Computed values

When α-germanium telluride [R3m] is calculated with PET-OMAD-S (machine-learned potential), the volume is 26 A^3/atom. Experiment gives GeTe (Fm-3m) a volume of 27.27 Å³/atom (diffraction).
When CaMg2Sb2 [P-3m1] is calculated with PBEsol+D3(BJ)-ATM, the CBM effective mass is 0.30 m₀.
When Ta3Mo2 [Fmmm] is calculated with EAM (force field), the lowest optical phonon frequency at Γ (imaginary shown as negative) is 57.99 cm-1.
We ran HSE06@PBE on ZrGeSi4N8 [R3m] and found that its calculated band gap Eg is 2.6 eV.